C15 ZrNi2: theory against experiment

Lattice constant a
- calculated, PBEsol: 6.873 Å
- calculated, r2SCAN: 6.915 Å
- calculated, PBE: 6.97 Å
- measured: 6.902 Å (polycrystal, powder XRD)
- measured: 6.925 Å (diffraction)

Volume
- calculated, PET-MAD-S 1.6 (machine-learned potential): 13.84 Å³/atom
- calculated, HSE06: 13.77 Å³/atom
- calculated, PBEsol: 13.53 Å³/atom
- calculated, r2SCAN: 13.77 Å³/atom
- calculated, rSCAN: 13.72 Å³/atom
- calculated, MACE-MPA-0 (machine-learned potential): 13.99 Å³/atom
- calculated, RPBE: 14.51 Å³/atom
- calculated, PET-OMat-S (machine-learned potential): 13.96 Å³/atom
- calculated, r²SCAN+rVV10: 13.64 Å³/atom
- calculated, HSE12s: 13.72 Å³/atom
- calculated, PBE: 14.11 Å³/atom
- calculated, PW91: 14.07 Å³/atom
- calculated, TM: 13.66 Å³/atom
- calculated, EAM (force field): 13.41 Å³/atom
- measured: 13.84 Å³/atom (diffraction)
- measured: 13.78 Å³/atom (diffraction)